## ScBC<sub>5</sub> (Pmc2<sub>1</sub>, #26)
DFT-PBE results
calculated E<sub>gap</sub>: 0.00 eV

## LaCl<sub>2</sub> (I4/mmm, #139)
DFT-PBE results
mass density: 3.90 g cm⁻³
energy relative to competing phases: 50 meV atom⁻¹
atomization energy per atom: 4.50 eV/atom
N(E<sub>F</sub>): 0.33 per eV per atom

## SrZn<sub>2</sub>N<sub>2</sub> (I4<sub>1</sub>/amd, #141)
r2SCANh results
enthalpy of formation: -0.40 eV/atom

## hexagonal LaCl<sub>3</sub>
r2SCAN0 results
mean atomic volume: 26.9 Å^3/atom

## Cs<sub>2</sub>WO<sub>4</sub> (C2/m, #12)
DFT-r2SCAN results
magnetic moment per atom: 0.00 Bohr magnetons per atom

## Fe(IO3)3 (P63)
r2SCAN+rVV10 results
calculated E<sub>gap</sub>: 1.92 eV
experimental value: band gap 2.1 eV (powder, optical absorption)

## N2S5O7 (P1)
r2SCAN+D4 results
enthalpy of formation: -0.56 eV/atom

## SrBiRuO<sub>6</sub> (P-31m, #162)
DFT-r2SCAN results
maximum local moment m<sub>max</sub>: 1.63 Bohr magnetons
spontaneous magnetization: 0.26 T

## NaPF6 (R-3)
DFT-r2SCAN results
mass density: 3.07 g cm⁻³
energy relative to competing phases: 29 meV atom⁻¹
atomization energy per atom: 4.15 eV/atom
experimental value: NaPF6 (Fm-3m): density 2.369 g/cm³ (298 K)

## NiO<sub>2</sub> (Pnnm, #58)
DFT-r2SCAN results
mean atomic volume: 9.2 Å^3/atom

## CsCO<sub>2</sub>N<sub>4</sub> (P-1, #2)
DFT-HSE06 results
calculated E<sub>gap</sub>: 2.68 eV

## ReCl<sub>4</sub> (Cmce, #64)
a test of r2SCAN+rVV10's magnetic order (no splitting calculated) results
average altermagnetic splitting ⟨ΔE⟩ from HSE06: 0.000 eV

## TlLu<sub>3</sub>Sc<sub>4</sub>O<sub>12</sub> (Pm, #6)
an optimally tuned hybrid (PBE-based) results
optimally tuned short-range exact-exchange fraction: 25.3 %
spread of the Wannier function used for tuning: 1.99 Å²

## Mn<sub>3</sub>SbO<sub>6</sub> (P1, #1)
r2SCAN+rVV10 results
mass density: 5.65 g cm⁻³
energy relative to competing phases: 44 meV atom⁻¹
atomization energy per atom: 4.94 eV/atom

## LiCdRe<sub>3</sub>N<sub>6</sub> (R3, #146)
DFT-HSE06 results
calculated E<sub>gap</sub>: 1.04 eV

## Tl2SbAsO6 (P-31c)
DFT-r2SCAN results
enthalpy of formation: -1.31 eV/atom

## KCu<sub>2</sub>F<sub>5</sub> (I4/mmm, #139)
DFT-r2SCAN results
maximum local moment m<sub>max</sub>: 0.71 Bohr magnetons
spontaneous magnetization: 0.00 T
energy advantage of parallel spin alignment over the best alternative arrangement: -122.2 meV per magnetic atom

## BaCa<sub>2</sub>BN<sub>3</sub> (P4/mmm, #123)
DFT-r2SCAN results
magnetic moment per atom: 0.00 Bohr magnetons per atom

## LiBS<sub>2</sub> (I-42d, #122)
DFT-HSE06 results
calculated E<sub>gap</sub>: 3.38 eV

## CeCdF<sub>6</sub> (P2<sub>1</sub>/m, #11)
DFT-r2SCAN results
magnetic moment per atom: 0.00 Bohr magnetons per atom

## Fe3PdAs4 (P21/m)
DFT-r2SCAN results
maximum local moment m<sub>max</sub>: 2.18 Bohr magnetons
spontaneous magnetization: 0.00 T
magnitude of the spin polarization at the Fermi level: 0.0 %

## NbMoBe<sub>4</sub>C<sub>4</sub> (P6<sub>3</sub>/mmc, #194)
DFT-r2SCAN results
mass density: 5.44 g cm⁻³
atomization energy per atom: 6.07 eV/atom
N(E<sub>F</sub>): 0.15 per eV per atom

## MgFeF<sub>4</sub> (Cmmm, #65)
r2SCAN+U results
mean atomic volume: 11.6 Å^3/atom

## Cs<sub>2</sub>AgTaS<sub>4</sub> (Fddd, #70)
HSEsol results
mean atomic volume: 32.0 Å^3/atom
experimental value: volume 32.40 Å³/atom (diffraction)

## ThSe<sub>2</sub> (Pnma, #62)
HSEsol results
calculated E<sub>gap</sub>: 1.04 eV

## NaCoS<sub>2</sub> (P-3m1, #164)
DFT-r2SCAN results
enthalpy of formation: -0.84 eV/atom

## Ca4Mg4Fe3H22 (P-43m)
DFT-r2SCAN results
calculated E<sub>gap</sub>: 2.00 eV

## Ba<sub>2</sub>BiNbO<sub>6</sub> (Fm-3m, #225)
DFT-HSE06 results
calculated minimum direct band gap: 3.24 eV
experimental value: Ba2BiNbO6 (double perovskite, R-3): smallest direct gap 3.24 eV (film, UV-vis transmission and reflection)

## Ba<sub>2</sub>AgAuSb<sub>2</sub> (P-6m2, #187)
DFT-PBE results
mean atomic volume: 32.0 Å^3/atom

## KMn4AsSe3 (I4mm)
r2SCAN+rVV10 results
mass density: 4.53 g cm⁻³
atomization energy per atom: 3.72 eV/atom
N(E<sub>F</sub>): 0.144 per eV per atom

## LiH<sub>2</sub>PO<sub>4</sub>·H<sub>2</sub>O (P2<sub>1</sub>, #4)
r2SCAN+D4 results
enthalpy of formation: -1.71 eV/atom

## ScTiC<sub>2</sub> (P6<sub>3</sub>/mmc, #194), spin-unpolarized
DFT-r2SCAN results
enthalpy of formation: -0.73 eV/atom